First-principles data

## zinc-blende ZnSe (F-43m), at 0.5 GPa
DFT-PBEsol results
VRH shear modulus G: 28.70 GPa
Young's modulus (Voigt–Reuss–Hill average): 75.51 GPa
elastic stiffness constant C11: 91.75 GPa
elastic stiffness constant C12: 56.41 GPa
elastic stiffness constant C44: 39.73 GPa
experiment: ZnSe (F-43m) at ambient pressure: shear modulus = 29.1 GPa, Young's modulus = 70 GPa (polycrystal, CVD); ZnSe (cubic, F-43m) at ambient pressure: C12 = 48.8 GPa (293 K), C44 = 40.2 GPa; ZnSe (zinc blende, F-43m) at ambient pressure: C11 = 87.2 GPa